Simulation summary

formula  symmetry  system  functional  result  expt.
TaMoN2  #143  neutral molybdenum-site vacancy (site 2 of 3), 36 atoms per supercell  DFT (PBEsol)  density of states within about 0.4 eV of the Fermi level 0.338 states/eV per atom  -
Bi2Sb2Se3Te3  #8  -  PBE+D3(BJ)  mean spacing of the layers 9.718 Å  -
MgGeO3  #155  -  DFT (PBEsol)  calculated band gap 2.67 eV  MgGeO3 (Pbca): optical gap = 5.68 eV (polycrystal, 295 K, diffuse reflectance)
w-BN  P63mc  Ti substituting for B, 1 in 24  MACE-MPA-0 (machine-learned potential)  substitution energy 6.08 eV  -